Calculated properties

r2SCAN gives Al-site In (site 2 of 3) in Ti₂Cu₃Al₃ (Pmmm) (site fraction 1/12) an a-axis length of 3.835 Å, a b lattice parameter of 3.926 Å, a c-axis length of 7.609 Å, an avg. dopant–NN distance (12 neighbors) of 2.794 Å and a ΔV_atom/V_atom of 1.501 %.

r2SCAN predicts that Ti-site In in AlB2-type titanium diboride (site fraction 1/8) has an a-axis length of 3.034 Å, a c-axis length of 3.325 Å, an avg. dopant–NN distance (12 neighbors) of 2.475 Å and a ΔV_atom/V_atom of 3.808 %.

r2SCAN predicts that Ag-site Cd in Sc₅Co₂Ag (Fmmm) (site fraction 1/4) has an a-axis length of 10.03 Å, a b lattice parameter of 10.03 Å, a c-axis length of 12.22 Å, an avg. dopant–NN distance (10 neighbors) of 3.047 Å and a ΔV_atom/V_atom of 0.732 %.

r2SCAN gives CaMg11Pd (P-1) an a-axis length of 5.747 Å, a b lattice parameter of 7.648 Å and a c-axis length of 7.754 Å.

As measured, Rh2Si (Pnma) has a = 5.41, b = 3.93, c = 7.38 Å (X-ray diffraction, on the paper's own axes). r2SCAN predicts that Rh₂Si (Pnma) has an a-axis length of 5.472 Å, a b lattice parameter of 3.920 Å and a c-axis length of 7.351 Å.

PBEsol predicts that Si-site Cd in pyrite-type SiN₂ (6.25% Cd-doped) has an a-axis length of 4.486 Å, an avg. dopant–NN distance (6 neighbors) of 2.104 Å and a ΔV_atom/V_atom of 3.032 %.

r2SCAN predicts that N-site C (site 2 of 8) in ScInN₂ (R3m) (site fraction 1/24) has an a-axis length of 3.252 Å, a c-axis length of 63.17 Å, an avg. dopant–NN distance (6 neighbors) of 2.297 Å and a ΔV_atom/V_atom of 0.516 %.

r2SCAN gives Hf₃RhCoCuAl₃ (P-6) an a-axis length of 7.069 Å, a c-axis length of 3.314 Å, a crystal density of 9.746 g/cm^3, an average nearest-neighbour interatomic distance of 2.567 Å and an average distance between Rh and its 9 nearest neighbours of 2.736 Å.

r2SCAN predicts that Nb-site Sn in Na₂NbF₆ (P4₂/mnm) (site fraction 1/4) has an a-axis length of 5.016 Å, a c-axis length of 10.19 Å, an avg. dopant–NN distance (6 neighbors) of 1.976 Å and a ΔV_atom/V_atom of 0.024 %.

HSE06 predicts that Ag₂Zn₂AlGaTe₆ (P1) has an a-axis length of 4.361 Å, a b lattice parameter of 6.325 Å, a c-axis length of 7.625 Å, a crystal density of 5.524 g/cm^3, an average nearest-neighbour interatomic distance of 2.645 Å and an average distance between Ga and its 4 nearest neighbours of 2.654 Å.

r2SCAN gives P-site Ge (site 2 of 3) in In₇P₃AsSb₃ (Cm) (site fraction 1/9) an a-axis length of 7.598 Å, a b lattice parameter of 4.387 Å, a c-axis length of 25.46 Å, an avg. dopant–NN distance (4 neighbors) of 2.630 Å and a ΔV_atom/V_atom of 0.359 %.

r2SCAN gives Sr₃Ga₂As₄ (C2/m) an a-axis length of 14.26 Å, a b lattice parameter of 4.247 Å and a c-axis length of 10.25 Å.

r2SCAN predicts that Zr-site Hf in ZrTa₂AlC₂ (P6₃/mmc) (site fraction 1/8) has an a-axis length of 3.162 Å, a c-axis length of 19.26 Å, an avg. dopant–NN distance (6 neighbors) of 2.315 Å and a ΔV_atom/V_atom of -0.202 %.

r2SCAN predicts that BaCaCuAl (R3m) has an a-axis length of 4.368 Å and a c-axis length of 24.41 Å.

r2SCAN gives Ca₄AuAgN₂ (Amm2) an a-axis length of 4.905 Å, a b lattice parameter of 3.558 Å, a c-axis length of 18.22 Å, a crystal density of 5.150 g/cm^3, an average nearest-neighbour interatomic distance of 2.507 Å and a minimum atomic pair distance r_min of 2.387 Å.

r2SCAN gives Pd substituting for Si in A15 Mo3Si (Pm-3n) (1 in 8) an a-axis length of 4.896 Å, an avg. dopant–NN distance (12 neighbors) of 2.768 Å and a ΔV_atom/V_atom of 0.666 %.

r2SCAN predicts that Ba-site Lu (6-fold site) in Ba₃MoO₆ (C2/m) (site fraction 1/12) has an a-axis length of 10.56 Å, a b lattice parameter of 6.094 Å, a c-axis length of 6.156 Å, an avg. dopant–NN distance (6 neighbors) of 2.241 Å and a ΔV_atom/V_atom of -2.784 %.

r2SCAN predicts that Al-site Cd (site 2 of 2) in Ti₅Ru₈Al₃ (P2/m) (site fraction 1/6) has an a-axis length of 6.813 Å, a b lattice parameter of 3.065 Å, a c-axis length of 10.95 Å, an avg. dopant–NN distance (14 neighbors) of 2.840 Å and a ΔV_atom/V_atom of 1.329 %.

r2SCAN gives Ta-site Bi in TaWN₂ (Cmc2₁) (site fraction 1/8) an a-axis length of 5.829 Å, a b lattice parameter of 5.857 Å, a c-axis length of 5.065 Å, an avg. dopant–NN distance (6 neighbors) of 2.410 Å and a ΔV_atom/V_atom of 3.241 %.

r2SCAN gives S-site Se in Sc₃Te₂S₂ (P-1) (site fraction 1/10) an a-axis length of 3.821 Å, a b lattice parameter of 6.639 Å, a c-axis length of 6.983 Å, an avg. dopant–NN distance (5 neighbors) of 2.730 Å and a ΔV_atom/V_atom of 0.666 %.

r²SCAN+rVV10 predicts that In-site Se in Bi2Te3-type indium sesquitelluride (site fraction 1/14) has an a-axis length of 4.239 Å, a c-axis length of 29.83 Å, an avg. dopant–NN distance (6 neighbors) of 3.039 Å and a ΔV_atom/V_atom of 0.412 %.

r2SCAN gives Al-site Si (site 2 of 5) in Ga₃Al₅P₅Sb₃ (Pmm2) (site fraction 1/10) an a-axis length of 4.078 Å, a b lattice parameter of 4.035 Å, a c-axis length of 22.71 Å, an avg. dopant–NN distance (4 neighbors) of 2.451 Å and a ΔV_atom/V_atom of -0.469 %.

r2SCAN predicts that Ga substituting for Al in Hf2PtAl2 (P4/mbm) (1 in 16) has an a-axis length of 6.432 Å, a c-axis length of 4.280 Å, an avg. dopant–NN distance (9 neighbors) of 2.737 Å and a ΔV_atom/V_atom of -0.140 %.

r2SCAN predicts that Si-site As (6-fold site) in ScIr₆Si₄ (P-6m2) (site fraction 1/12) has an a-axis length of 7.010 Å, a c-axis length of 3.766 Å, an avg. dopant–NN distance (6 neighbors) of 2.502 Å and a ΔV_atom/V_atom of 0.651 %.